Simulation summary

Q: What does HISS give for Nb2MoPd (#123)?
A: The lowest Γ-point phonon frequency excluding acoustic modes (imaginary reported as negative) is 133.9 cm^-1.

Q: What does r2SCAN+D3(BJ) give for As2Te5 (#12)?
A: The formation energy is 0.1 eV/atom.

Q: What does LDA give for IrTeCl (#156) (remark: doubtful: it includes the strain energy of another functional's geometry)?
A: The formation energy is -0.3 eV/atom.

Task: estimate the rVV10+SOC result for Ba2HfS2Se2 (#139) (+2.4% (001) biaxial strain, out-of-plane dimension fixed).
Answer: strain energy Es 14.64 meV per atom and average in-plane stress (tensile positive) 3.123 GPa

Q: What does r²SCAN give for Ni4SeTe3 (#160)?
A: The average volume per atom is 21 Å3/atom.

Task: estimate the TM result for L12 Fe3Pt (Pm-3m) (-2.4% biaxial strain in the (110) plane).
Answer: net spin moment 2.2 μB/atom
In experiments on unstrained Fe3Pt (Cu3Au (L1_2) type, ordered, Pm-3m), the saturation moment per atom is 2.2 μB (extrapolated to 0 K, magnetization).

Task: estimate the rVV10 result for Ba2SnI6 (#12) (remark: doubtful).
Answer: hole effective mass mh* harmonically averaged over directions 1.350 m_e

Task: estimate the r²SCAN result for Mg8Cu2AlZn (#89).
Answer: cell length a 6.640 Å, lattice constant c 5.143 Å, ρ_calc 3.031 g/cm3, avg. NN distance rNN 2.701 Å, shortest center-to-vertex distance in the Mg coordination polyhedron 2.765 Å and maximum distance from Mg to its first-shell neighbors 3.568 Å

Q: What does r²SCAN give for ScGaAl (#129)?
A: The formation energy is -0.5 eV/atom.

Task: estimate the HSE06 result for Cs2MgPbSeS3 (#8).
Answer: mean bond length at the Se site for 2-fold coordination 2.643 Å and mean bond length at the S site for 2-fold coordination 2.513 Å

Task: estimate the rev-vdW-DF2 result for RbNa2BN2 (#139).
Answer: electron band mass 0.40 m_e

Q: What does MACE-MPA-0 (machine-learned potential) give for Mg2Rh4AlSi (#123)?
A: The formation energy is -0.8 eV/atom.

Task: estimate the LDA result for Zr2Ta2Pt (#139).
Answer: formation energy -0.4 eV/atom

Q: What does GGA-PBEsol give for Hf5Se (C2/m) (remark: without LO-TO splitting)?
A: The highest-frequency Γ mode without LO–TO splitting is 165 cm^-1.

Task: estimate the PET-MAD-S 1.6 (machine-learned potential) result for ZrAuLi2 (Pmm2) (remark: doubtful: it relaxed to a cell whose proportions differ from the given one's by over 8%).
Answer: polycrystalline shear modulus in the Voigt-Reuss-Hill approximation 23.59 GPa, VRH-averaged elastic modulus E 60.19 GPa, Poisson's ratio (Voigt–Reuss–Hill average) 0.276, speed of sound (longitudinal, polycrystalline) 3.339 km/s, transverse sound velocity vt of the polycrystalline aggregate 1.858 km/s and Debye temperature from elastic constants 233.5 K

Q: What does r²SCAN give for CsScS2 (#194) (at 3 GPa)?
A: The lowest Γ-point phonon frequency excluding acoustic modes (imaginary reported as negative) is 54.16 cm^-1, the mean clamped-ion dielectric constant is 5.488, the long-wavelength index of refraction (isotropic average) is 2.343 and the optical birefringence (extraordinary minus ordinary) is -0.186.

Q: What does GGA-PBEsol give for Lu2Al2GaN5 (#166) (uniaxially strained by -2.4% along [1-100])?
A: The strain energy Es is 5.901 meV per atom and the uniaxial stress (+ tensile, − compressive) is -7.726 GPa.

Q: What does r²SCAN give for YBaCuFeO5 (#99) (uniaxially strained by -1% along [001]) (remark: not the ground state; without LO-TO splitting)?
A: The highest-frequency Γ mode without LO–TO splitting is 633 cm^-1.
Experiment gives unstrained YBaCuFeO5 (alloy, P4/mmm) a highest zone-centre phonon of 675 cm⁻¹ (300 K, Raman).

Q: What does r²SCAN give for Sr2TlTaO6 (C2/m)?
A: The formation energy is -2.7 eV/atom.

Q: What does GGA-PBEsol give for Al4TiO8 (#12)?
A: The hole effective mass mh* harmonically averaged over directions is 3.728 m_e, the polycrystalline shear modulus in the Voigt-Reuss-Hill approximation is 96.18 GPa, the VRH-averaged elastic modulus E is 244.1 GPa, the highest Γ-point phonon frequency of the simulation cell is 870.8 cm^-1, the Poisson's ratio (Voigt–Reuss–Hill average) is 0.269 and the speed of sound (longitudinal, polycrystalline) is 9.258 km/s.

Task: estimate the HSE06 result for Ge3S3Se2Te (#156) (remark: doubtful: it includes the strain energy of another functional's geometry).
Answer: formation energy 0.0 eV/atom

Q: What does SevenNet-0 (machine-learned potential) give for CaOs2Al3 (P4/mmm)?
A: The polycrystalline shear modulus in the Voigt-Reuss-Hill approximation is 33.54 GPa, the VRH-averaged elastic modulus E is 92.71 GPa, the elastic tensor component C11 is 162.0 GPa, the elastic tensor component C12 is 128.4 GPa, the elastic tensor component C13 is 105.9 GPa and the elastic tensor component C33 is 175.6 GPa.

Task: estimate the SOGGA11 result for NbO (#221) (under biaxial strain of +3% in the (110) plane) (remark: without LO-TO splitting).
Answer: highest-frequency Γ mode without LO–TO splitting 433 cm^-1

Task: estimate the r2SCAN+SOC result for HfCuIn (#186).
Answer: average volume per atom 19 Å3/atom

Q: What does rVV10 give for Li2ReBr5Cl (#1) (remark: not the ground state; doubtful)?
A: The hole effective mass mh* harmonically averaged over directions is 2.034 m_e.

Task: estimate the r2SCAN+D3(BJ) result for BaAgGa3 (I4mm).
Answer: average volume per atom 23 Å3/atom

Task: estimate the PET-OMAD-S (machine-learned potential) result for ScGaN2 (P-3m1).
Answer: formation energy -1.1 eV/atom

Q: What does vdW-DF-cx give for HfIrRhSn (#119)?
A: The calculated band gap is 0.0 eV.

Q: What does r²SCAN give for K2HgSe (Fm-3m) (remark: without LO-TO splitting)?
A: The highest-frequency Γ mode without LO–TO splitting is 126 cm^-1.

Task: estimate the optB88-vdW result for SrSnN (P4/nmm).
Answer: formation energy -0.6 eV/atom

Q: What does r²SCAN give for SrAgO2 (#12) (uniaxially strained by +2.4% along [001])?
A: The cell length a is 7.153 Å, the length of lattice vector b is 9.489 Å, the lattice constant c is 3.673 Å, the ρ_calc is 6.062 g/cm3, the avg. NN distance rNN is 2.173 Å and the shortest center-to-vertex distance in the Ag coordination polyhedron is 2.054 Å.

Q: What does v2-sregTM give for Hf6ZrTiPd4 (#107)?
A: The calculated band gap is 0.0 eV.